{"compound": "tetragonal Cu3In4Sn", "space_group": "P4mm", "method": "PET-OMat-S (machine-learned potential)", "remark": "without LO-TO splitting", "highest phonon wavenumber at q = 0 (without LO–TO splitting) [cm^-1]": 132}
{"compound": "orthorhombic Ti5Ni6Al", "space_group": "Immm", "method": "GGA-PBEsol", "remark": "without LO-TO splitting", "highest phonon wavenumber at q = 0 (without LO–TO splitting) [cm^-1]": 363}
{"compound": "NbS2 (niobium disulphide)", "system": "nanosheet, +1% in-plane uniaxial strain perpendicular to the shortest lattice vector", "method": "GGA-PBEsol", "remark": "without LO-TO splitting", "highest phonon wavenumber at q = 0 (without LO–TO splitting) [cm^-1]": 402}
{"compound": "hexagonal NaNbO2", "space_group": "P-6m2", "method": "MACE-MPA-0 (machine-learned potential)", "remark": "without LO-TO splitting", "highest phonon wavenumber at q = 0 (without LO–TO splitting) [cm^-1]": 533}
{"compound": "CsAlTe2", "space_group": "C2/c", "method": "SevenNet-l3i5 (machine-learned potential)", "remark": "without LO-TO splitting", "highest phonon wavenumber at q = 0 (without LO–TO splitting) [cm^-1]": 334}
{"compound": "tetragonal HfZr2Cu", "space_group": "P4/mmm", "method": "PET-OMat-S (machine-learned potential)", "remark": "without LO-TO splitting", "highest phonon wavenumber at q = 0 (without LO–TO splitting) [cm^-1]": 176}
{"compound": "rhombohedral Pb3HgS2Se2", "space_group": "R3m", "method": "SevenNet-0 (machine-learned potential)", "remark": "without LO-TO splitting", "highest phonon wavenumber at q = 0 (without LO–TO splitting) [cm^-1]": 231}
{"compound": "monoclinic C5FeO5", "space_group": "C2/c", "system": "at 1.5 GPa", "method": "rVV10", "remark": "without LO-TO splitting", "highest phonon wavenumber at q = 0 (without LO–TO splitting) [cm^-1]": 2080, "measured": "C5FeO5 (C2/c) at ambient pressure: highest zone-centre phonon = 2116 cm⁻¹ (120 K, Raman spectroscopy)"}